## NaLiTa2O6 [R3]
GW (G0W0 from PBE) results
calculated VBM–CBM gap: 4.8 eV

## RuRhCoAl3(010) surface [Amm2], 10.3 Å film
LDA results
calculated VBM–CBM gap: 0.0 eV

## skippenite (Bi2Se2Te), 2D sheet, 1 layer
PBEsol+D3(BJ) results
calculated VBM–CBM gap: 1.1 eV
measured: bulk Bi2Se2Te (alloy, R-3m): band gap 0.25 eV (ARPES at 10-80 K)

## Ta3Ge4Si2 [C222]
SCAN results
calculated VBM–CBM gap: 0.0 eV

## FeSi2(111) surface [Fm-3m], 15.6 Å film
RPBE results
calculated VBM–CBM gap: 0.0 eV
measured: bulk FeSi2 (β, Cmce): band gap 0.85 eV (direct)

## ordered GaTe0.5Se0.5, 2D sheet
r2SCAN results
calculated VBM–CBM gap: 1.7 eV

## GaAlNP [R3m], (11-20) surface, 8.6 Å film
PBEsol results
calculated VBM–CBM gap: 0.3 eV

## LaAuO2(11-20) surface [R-3m], 5.8 Å film
HSE03 results
calculated VBM–CBM gap: 2.9 eV

## NbMoAs2(11-20) surface [P-6m2], 4.8 Å film
PBEsol results
calculated VBM–CBM gap: 0.0 eV

## InAlPAs [R3m], (11-20) surface, 8.1 Å film
LDA results
calculated VBM–CBM gap: 1.2 eV

## PdSn [Pnma], (010) surface, 3.9 Å film
PBEsol results
calculated VBM–CBM gap: 0.0 eV
measured: bulk PdSn (B31, Pnma): band gap 0 eV (a metal, no gap)

## pyrite-type CdS2(001) surface, 15.7 Å film
HSE06@PBE results
remark: doubtful: the k-points may have missed a band edge, or a crossing of bands
calculated VBM–CBM gap: 2.3 eV